CuCdZn₂O₄ in Pm by MACE-MPA-0 (machine-learned potential) → E_form -1.16 eV/atom
orthorhombic PdGe, (010) biaxial strain, ε = -2% by DFT (PBEsol) → first-shell Pd bond distance (max.) 2.933 angstrom, ε_⊥ (normal to the (010) plane) 2.934 %
In₂GaSb₃ in I4̄m2 by DFT (PBEsol) → E_form -0.08 eV/atom
Ir₃Ni₃Cd₈ in C2/m by DFT (PBEsol) (remark: doubtful: it includes the strain energy of another functional's geometry) → E_form 0.16 eV/atom
Ca₂MnP₂ in Cm by DFT (PBE) → magnetization M 0.20 Bohr magnetons per atom
Cs2TeBrF6 in Fm-3m by optB88-vdW → volume 24.6 Å³ per atom
WMo₃S₆Se₂ in Pmm2, +1.2% shear deformation between [100] and [001] by PET-MAD-S 1.6+D3(BJ) (machine-learned potential) → energy difference ΔE with respect to the unstrained lattice 0.651 meV per atom, tangential stress 0.959 GPa
B1 YN, +1.6% [110] uniaxial strain by RPBE → volume 15.2 Å³ per atom [lab value: unstrained YN (Fm-3m): volume = 14.50 Å³/atom (diffraction)]
Ga₂PbGeI₂, two-dimensional structure by SevenNet-l3i5 (machine-learned potential) → E_form -0.19 eV/atom
Na3As in Fm-3m by MACE-MPA-0 (machine-learned potential) (remark: without LO-TO splitting) → highest optical phonon frequency at Γ 180 1/cm
Ta₂O₅ in Pbam, +2.4% shear deformation between [100] and [010] by DFT (PBEsol) → energy difference ΔE with respect to the unstrained lattice 0.944 meV per atom, tangential stress 0.716 GPa
PbSnAs2 in R3m by DFT-LDA → E_form 0.08 eV/atom
In in I41/amd by DFT (PBEsol) → electronic density of states near the Fermi level (within about 0.2 eV) 0.570 states/eV per atom, mean magnitude of the group velocity on the Fermi surface 12.40 10⁵ m/s
In3ScN4 in Pm by DFT (PBEsol) → crystal density 6.111 g/cm³, mean distance to the closest neighbouring atom 2.122 angstrom, a-axis length 5.625 angstrom, b 3.530 angstrom, c lattice constant 6.096 angstrom, lattice angle β of the conventional cell 90.03 °
4H-SiC, (0001) biaxial strain, ε = -1% by DFT (PBEsol) (remark: without LO-TO splitting) → highest optical phonon frequency at Γ 916 1/cm [lab value: unstrained SiC (3C (zinc blende), F-43m): highest zone-centre phonon = 797.5 cm⁻¹ (292 K, FTIR reflectance)]
KBiSn₂O₆ in Amm2, -1% [010] uniaxial strain by DFT (PBE) → electron effective mass 0.31 m0